Crystal; Space group; System; experiment; Method; Result
4H-silicon carbide; -; +4.5% biaxial strain in the (0001) plane; unstrained SiC (4-layer polytype, P63mc): electronic permittivity 6.78 (along c, fit to measured refractive indices); DFT-PBE; "minimum optical phonon frequency ω_min at the Γ point (imaginary modes negative) 189.3 cm-1; direction-averaged optical dielectric constant 7.408"
Li2VAlO4; P2/m; -; -; SevenNet-0 (machine-learned potential); minimum optical phonon frequency ω_min at the Γ point (imaginary modes negative) 152.6 cm-1
trigonal MoSiC2; P3m1, No. 156; +3% uniaxial strain along [0001]; -; DFT-r2SCAN; minimum optical phonon frequency ω_min at the Γ point (imaginary modes negative) 163.7 cm-1
hexagonal ScGa3C3; P-6m2, No. 187; on the lattice of ScIn3C3; -; DFT-PBEsol; minimum optical phonon frequency ω_min at the Γ point (imaginary modes negative) 43.12 cm-1